GGA-PBE gives Au$_2$Pb in Fd$\bar{3}$m a volume of 22.3 Å³ per atom. Experimentally, it has a volume of 20.75 Å³/atom (diffraction).
GGA-PBEsol gives NiAuSn$_8$ in C222 (+2% biaxial strain in the (001) plane) a lattice constant a of 6.528 Å, a lattice constant b of 11.66 Å, a lattice constant c of 6.338 Å, a density of 8.301 g/cm³, a mean distance to the nearest neighbour of 2.727 Å and a shortest distance from Au to its first shell of neighbours of 2.865 Å.
HSE03 gives Al$_2$PCl in P$\bar{6}$m2 (on the lattice of Ga2PCl) a theoretical band gap of 1.18 eV.
HSE06 hybrid DFT gives Mg$_5$Cd$_3$S$_8$ in Cmm2 a theoretical smallest direct gap of 3.451 eV.
GGA-PBE predicts that RbCuAlN$_2$ in P$\bar{4}$m2 (+1% biaxial strain in the (001) plane) has a density of states within about 0.2 eV of the Fermi level of 0.534 states/eV per atom, a spin polarisation near the Fermi level of 24.54 %, a largest spin moment on one atom of 0.244 μB and an energy relative to the unstrained cell of 1.088 meV/atom.
PBE+U predicts that AgCoO$_2$ in R$\bar{3}$m (+1.5% uniaxial strain along [0001]) (remark: without LO-TO splitting) has a highest zone-center phonon frequency of 629 cm⁻¹.
WC gives Sr$_2$ZrRuO$_6$ in I4/m (+3.6% uniaxial strain along [100]) a density of states within about 0.2 eV of the Fermi level of 0.262 states/eV per atom, a spin polarisation near the Fermi level of -93.75 % and a largest spin moment on one atom of 1.226 μB.
GGA-PBEsol predicts that hexagonal Na$_3$Sb (+1% uniaxial strain along [1-100]) has a volume of 28.9 Å³ per atom. When unstrained Na3Sb (P63/mmc) is measured, the volume is 29.48 Å³/atom (diffraction).
PET-OMat-S (machine-learned potential) gives Ir2Pd in I4/mmm (+0.8% biaxial strain in the (001) plane) a volume of 14.9 Å³ per atom.
AM05 predicts that Be$_2$TaScGa$_2$ in P$\bar{3}$m1 (at 4 GPa) has a theoretical band gap of 0.00 eV.
GGA-PBE predicts that InGaS$_3$ in R$\bar{3}$ (+0.75% uniaxial strain along [0001]) has a volume of 20.8 Å³ per atom.
r²SCAN+D3(BJ) gives In$_2$SeS in R3m a theoretical band gap of 0.87 eV.
r2SCAN meta-GGA gives B1 AgBr (started as P21/m) a volume of 24.2 Å³ per atom. As measured, it has a volume of 24.04 Å³/atom (diffraction).
r2SCAN meta-GGA gives Mo$_2$F$_5$ in C2/c (remark: not the ground state; doubtful) a mean electron effective mass of 1.18 electron masses.
GGA-PBEsol gives alpha-Ga$_2$O$_3$ in R$\bar{3}$c (+2.4% uniaxial strain along [11-20]) a volume of 9.8 Å³ per atom. Measurements on unstrained Ga2O3 (C2/m) find a volume of 10.44 Å³/atom (273 K, diffraction).
GGA-PBE gives SnO$_2$ in C2/m a density of 5.716 g/cm³, a mean distance to the nearest neighbour of 2.017 Å, a lattice constant a of 13.24 Å, a lattice constant b of 4.028 Å, a lattice constant c of 6.884 Å and a β of the conventional cell of 107.4 °. In experiments on SnO2 (tetragonal, P42/mnm), the density is 6950 kg/m³, or 6.95 g/cm³ (293 K).
GGA-PBEsol predicts that Co$_6$ZrSiGe$_5$ in P$\bar{6}$m2 (+1.5% uniaxial strain along [1-100]) has a density of states within about 0.4 eV of the Fermi level of 0.722 states/eV per atom, an energy relative to the unstrained cell of 2.366 meV/atom and a uniaxial stress, positive in tension of 4.122 GPa.
GGA-PBEsol gives KHgCl$_3$ in Pm$\bar{3}$m a bulk modulus of 34 GPa.
GGA-PBE predicts that Bi$_4$AsO$_4$Br in C2/m (-3% biaxial strain in the (001) plane) has an energy relative to the unstrained cell of 14.94 meV/atom and a mean in-plane stress, positive in tension of -3.950 GPa.
GLLB-SC predicts that SnGeSi$_{10}$ in Cm (-1% biaxial strain in the (100) plane) (remark: doubtful) has a mean electron effective mass of 0.28 electron masses.
GGA-PBE gives Cu3Au-type TaIr$_3$ a density of 20.84 g/cm³, a mean distance to the nearest neighbour of 2.774 Å, a lattice constant a of 3.923 Å and a mean distance from the Ta site to its 12 nearest neighbours of 2.774 Å. Experimentally, it has a density of 20.6 g/cm³ (approximate) and a = 3.889 Å (diffraction).
PET-OMat-S (machine-learned potential) gives Mn$_2$Fe$_5$Pt in Amm2 (remark: without LO-TO splitting) a highest zone-center phonon frequency of 300 cm⁻¹.
GGA-PBE predicts that ZrSi$_4$C$_5$ in R3m has a hole mass (harmonic mean over directions) of 0.363 m_e.
GGA-PBE predicts that cubic perovskite CaTiO$_3$ has a shear modulus (Hill average) of 103.9 GPa, a Young's modulus (Hill average) of 260.4 GPa, an elastic constant C11 of 332.6 GPa, an elastic constant C12 of 97.57 GPa and an elastic constant C44 of 95.71 GPa. Experiment gives CaTiO3 (perovskite, Pnma) a shear modulus of 104 GPa.
WC gives zinc-blende AlAs a formation energy of -0.48 eV per atom. When it is measured, the formation enthalpy is -116.3 kJ/mol (cubic, 298 K).
SevenNet-l3i5 (machine-learned potential) predicts that SnSiO$_4$ in C2 (on the lattice of GeSiO4) (remark: without LO-TO splitting) has a highest zone-center phonon frequency of 1109 cm⁻¹.
GGA-PBEsol gives BaTiO$_3$ in Amm2 (+1% uniaxial strain along [010]) a lattice constant a of 3.946 Å, a lattice constant b of 5.741 Å, a lattice constant c of 5.715 Å, a density of 5.982 g/cm³, a mean distance to the nearest neighbour of 2.065 Å and a shortest distance from Ti to its first shell of neighbours of 1.862 Å. Experiment gives BaTiO3 (Amm2) a = 3.983, b = 5.675, c = 5.695 Å (diffraction, on the paper's own axes). Experiment gives unstrained BaTiO3 (tetragonal, P4mm) a density of 6.02 g/cm³ (calculated from crystal structure).
DFT-LDA gives 1T-HfSe$_2$ in P$\bar{3}$m1 a volume of 23.1 Å³ per atom.
rigid-ion Morse (force field) predicts that ZrTiO$_4$ in Cmmm (+2.25% uniaxial strain along [010], other dimensions held) has an energy relative to the unstrained cell of 9.264 meV/atom and a uniaxial stress, positive in tension of 10.99 GPa.
GGA-PBEsol gives an atomically thin sheet of InBiSb$_4$Se$_6$Te$_3$ (+2.4% biaxial strain in its plane) a hole mass (harmonic mean over directions) of 0.634 m_e, an energy relative to the unstrained cell of 7.971 meV/atom and a mean in-plane stress, positive in tension of 1.769 N/m.
GGA-PBE predicts that InAlAsP in Pmm2 (+2% uniaxial strain along [100], other dimensions held) has a mean distance to the nearest neighbour of 2.495 Å, a shortest distance from As to its first shell of neighbours of 2.494 Å and a longest distance from As to its first shell of neighbours of 2.655 Å.
r²SCAN+rVV10 predicts that Y2Pt2AsSb in R3m has a volume of 22.6 Å³ per atom.